DFT results

r2SCAN meta-GGA gives MnPt₉Y₂ (P4/mmm) a mean atomic volume of 16.5 Å^3/atom.
r²SCAN+rVV10 gives CsMnP2Se7 (C2) a mean atomic volume of 28.6 Å^3/atom.
r2SCAN meta-GGA predicts that FSiSr (R3̄m) has a mean atomic volume of 20.1 Å^3/atom.
r2SCAN meta-GGA predicts that BiScZr₂ (Cmcm) has a mean atomic volume of 24.4 Å^3/atom.
r2SCAN meta-GGA predicts that O₁₂Rb₄SnU₃ (Im3̄m) has a mean atomic volume of 16.7 Å^3/atom.
r2SCAN meta-GGA predicts that BaBiF₇Zn (P2₁/c) has a mean atomic volume of 14.8 Å^3/atom.
When C7H6ClNO4S (P-1) is measured, the volume is 11.39 Å³/atom (298 K, diffraction). r²SCAN+rVV10 predicts that C₇H₆ClNO₄S (P1̄) has a mean atomic volume of 10.7 Å^3/atom.
r2SCAN meta-GGA gives Au₆NiZn₃ (P2₁/m) a mean atomic volume of 15.7 Å^3/atom.
r²SCAN+rVV10 predicts that Ba₂ClF₂I (P4mm) has a mean atomic volume of 26.6 Å^3/atom.
r2SCAN meta-GGA predicts that AgCSc₂ (R3̄m) has a mean atomic volume of 17.2 Å^3/atom.
r2SCAN meta-GGA predicts that B₇CoY₃ (Cmcm) has a mean atomic volume of 11.4 Å^3/atom.
r²SCAN+rVV10 predicts that C₁₁H₁₃BrN₂O₂ (P2₁) has a mean atomic volume of 9.7 Å^3/atom.
r2SCAN meta-GGA predicts that TlTm(SO4)2 (C2/m) has a mean atomic volume of 16.7 Å^3/atom.
r2SCAN meta-GGA predicts that CaGaInIr (C2/m) has a mean atomic volume of 20.9 Å^3/atom.
r2SCAN meta-GGA predicts that CaInMgZn (F4̄3m) has a mean atomic volume of 22.7 Å^3/atom.
r²SCAN+rVV10 gives PbOsF7 (P-1) a mean atomic volume of 13.3 Å^3/atom.